{"compound": "Mn3MgSe3Te", "space_group": "P3m1", "method": "HSE", "remark": "not the ground state", "theoretical electronic band gap [eV]": 1.27}
{"compound": "MgCoGe", "space_group": "P4/nmm", "system": "+1.5% biaxial strain in the (001) plane, other dimensions held", "method": "GGA-PBEsol", "wavenumber of the lowest-lying optical phonon at the Brillouin zone centre (negative if imaginary) [1/cm]": 138.6}
{"compound": "silver aluminum sulfide (AgAlS2)", "space_group": "Pna21", "method": "GGA-PBEsol", "volume per atom [Å3/atom]": 20.7, "measured": "AgAlS2 (P3m1): volume 18.14 Å³/atom (diffraction)"}
{"compound": "MnNbTe4", "space_group": "P2/m", "method": "rVV10", "wavenumber of the lowest-lying optical phonon at the Brillouin zone centre (negative if imaginary) [1/cm]": 44.74}
{"compound": "GaAlPSb", "space_group": "Pmm2", "system": "+3% biaxial strain in the (010) plane", "method": "PBEsol+D3(BJ)", "theoretical electronic band gap [eV]": 0.00}
{"compound": "Cu3Ta", "space_group": "Fm-3m", "method": "rSCAN", "volume per atom [Å3/atom]": 13.0}
{"compound": "magnesium boron nitride (Mg3BN3)", "space_group": "P4/mmm", "method": "r²SCAN", "a [Å]": 3.077, "c-axis lattice parameter [Å]": 7.846, "theoretical density [g cm⁻³]": 2.810, "average nearest-neighbour interatomic distance [Å]": 1.749, "smallest first-neighbour distance of magnesium [Å]": 2.016, "longest Mg–neighbour distance in the first coordination sphere [Å]": 2.249, "measured": "Mg3BN3 (tetragonal, high-pressure phase): density 2.75 g/cm³"}
{"compound": "Zn3CdMgS5", "space_group": "R3m", "method": "r²SCAN", "enthalpy of formation [eV/atom]": -1.07}
{"compound": "Sc3GaAlN5", "space_group": "I4mm", "method": "r²SCAN", "remark": "without LO-TO splitting", "highest optical phonon frequency at Γ [1/cm]": 784}
{"compound": "ordered Ta5Mo0.5W0.5", "space_group": "C2/m", "method": "r2SCAN+D3(BJ)-ATM+SOC", "volume per atom [Å3/atom]": 17.5}
{"compound": "Zn3MgCsAs3", "space_group": "Pmm2", "method": "SG4", "enthalpy of formation [eV/atom]": -0.34}
{"compound": "Al2InSbAs2", "space_group": "Cm", "method": "revTPSS", "electron effective mass [m_e]": 0.08}
{"compound": "RuTiHf2N4", "space_group": "P2/m", "method": "r²SCAN", "theoretical density [g cm⁻³]": 10.90, "average nearest-neighbour interatomic distance [Å]": 2.179, "a [Å]": 5.202, "b-axis length [Å]": 3.198, "c-axis lattice parameter [Å]": 5.487, "β (conventional cell) [deg]": 110.3}
{"compound": "InNaAs2O7", "space_group": "C2", "method": "GGA-PBEsol", "elastic-constant Debye temperature TD [K]": 401.9}
{"compound": "Lu2InS", "space_group": "R-3m", "method": "GGA-PBEsol", "second-order elastic constant C13 [GPa]": 65.64, "second-order elastic constant C33 [GPa]": 125.8, "second-order elastic constant C44 [GPa]": 59.94, "Drude plasma energy ħω_p averaged over directions [eV]": 4.190, "ωp (basal plane) [eV]": 4.489, "c-axis Drude plasma frequency [eV]": 3.518}
{"compound": "AuPtCa2", "space_group": "P4/mmm", "method": "HSE", "wavenumber of the lowest-lying optical phonon at the Brillouin zone centre (negative if imaginary) [1/cm]": 56.66}
{"compound": "PtTiBa2O6", "space_group": "Fm-3m", "method": "GGA-PBEsol", "remark": "doubtful", "electron effective mass [m_e]": 0.40}
{"compound": "VWTa2C4", "space_group": "Pmm2", "method": "SevenNet-l3i5 (machine-learned potential)", "B0 [GPa]": 247}
{"compound": "Ir3Cr", "space_group": "Pm-3m", "system": "under uniaxial strain of +3% in the [111] direction, other dimensions fixed", "method": "GGA-PBEsol", "wavenumber of the lowest-lying optical phonon at the Brillouin zone centre (negative if imaginary) [1/cm]": 107.4}
{"compound": "CrLi2OF5", "space_group": "Cm", "method": "r²SCAN", "maximum local spin moment [Bohr magnetons]": 0.970}
{"compound": "V3ZrTi4Ge4", "space_group": "I-42m", "method": "HSE12s+SOC", "electronic DOS in a window of about ±0.4 eV centered on the Fermi energy [states/eV per atom]": 0.553}
{"compound": "InSbS3", "space_group": "Cmc21", "method": "MACE-MPA-0+D3(BJ) (machine-learned potential)", "remark": "without LO-TO splitting", "highest optical phonon frequency at Γ [1/cm]": 309}
{"compound": "PdMoV", "space_group": "P4/nmm", "method": "LDA", "electronic DOS in a window of about ±0.2 eV centered on the Fermi energy [states/eV per atom]": 0.939}
{"compound": "Ni2BaSi", "space_group": "Pmmn", "method": "HSE", "electronic DOS in a window of about ±0.2 eV centered on the Fermi energy [states/eV per atom]": 0.299, "Hill shear modulus [GPa]": 21.90, "E_VRH [GPa]": 59.21, "Poisson's ratio νH in the Hill approximation": 0.352, "vL (polycrystal) [km s⁻¹]": 4.010, "isotropic aggregate VS [km s⁻¹]": 1.916}